Calculations on PdNi3 in Fm-3m with GGA-PBE yield a calculated E_gap of 0.00 eV.
With GLLB-SC, we obtain for CdPbSSe in P3m1 a calculated E_gap of 2.08 eV.
With optB88-vdW, we obtain for Ti2PtPdSi4 in Pm (+1% uniaxial strain along [010]) a calculated E_gap of 0.00 eV.
Calculations on an isolated sheet of Sb2Te3 (both in-plane lattice constants changed by +1%) with revPBE+D3(BJ) yield a calculated E_gap of 0.81 eV.
Measurements on NaBiO3 (R-3) find a band gap of 2.6 eV. With HSE06@PBE, we obtain for ilmenite NaBiO3 in R-3 a calculated E_gap of 2.59 eV.
Measurements on Ga0.5Al1.5O3 (alloy, R-3c) find a band gap of 7.88 eV (film, XPS energy-loss onset). Calculations on ordered Ga0.5Al1.5O3 in No. 146 (biaxially strained by +2.4% in the (0001) plane, cell otherwise fixed) with HSE06@PBE yield a calculated E_gap of 5.62 eV.
Calculations on Hf2ZrNbSe8 in No. 164 with rev-vdW-DF2 yield a calculated E_gap of 0.00 eV.
Measurements on unstrained Ga0.5In0.5P (alloy, F-43m) find a band gap of 1.85 eV (direct). With PBE0@PBE, we obtain for InGaP2 in P3m1 (+1.8% shear strain between [1-100] and [11-20]) a calculated E_gap of 2.07 eV.
When unstrained BN (zincblende, F-43m) is measured, the band gap is 6.4 eV (300 K). Calculations on BN in No. 216 (ε_[111] = -3%, uniaxial) with GGA-PBEsol yield a calculated E_gap of 4.14 eV.
With optB88-vdW, we obtain for NaLi3Ta2Nb2O12 in Cm (+3% biaxial strain in the (001) plane, other dimensions held) a calculated E_gap of 3.55 eV.
As measured, SiC (phase not stated) has a band gap of 3.26 eV. With GW (G₀W₀@PBEsol), we obtain for SiC in P3m1 a calculated E_gap of 2.59 eV.
Calculations on CdHgZn2Se4 in P3m1 (P3m1 order with 20% unlike pairs) with GGA-PBEsol (remark: doubtful: the gap is so narrow that the bands may be crossed or inverted) yield a calculated E_gap of 0.09 eV.
In experiments on PbO (tetragonal, P4/nmm), the band gap is 1.9 eV (indirect). Calculations on PbO in Pmn21 with PBE0@PBE (remark: doubtful: the step to a band edge, which was taken from another method's bands, may not hold here) yield a calculated E_gap of 3.28 eV.
As measured, GaSe (hexagonal) has a band gap of 2.1 eV (300 K, direct). With DFT-LDA, we obtain for GaSe in No. 12 a calculated E_gap of 0.58 eV.
Experiment gives BaTiO3 (Pm-3m) a band gap of 3.41 eV (thermal gap from high-temperature equilibrium conductivity (above 600 C), conductivity minimum vs PO2). Calculations on cubic perovskite BaTiO3 with HSE yield a calculated E_gap of 3.00 eV.
Experimentally, CaTiO3 (Pnma) has a band gap of 3.6 eV (approximate). Calculations on CaTiO3 in No. 99 with GGA-PBEsol yield a calculated E_gap of 2.20 eV.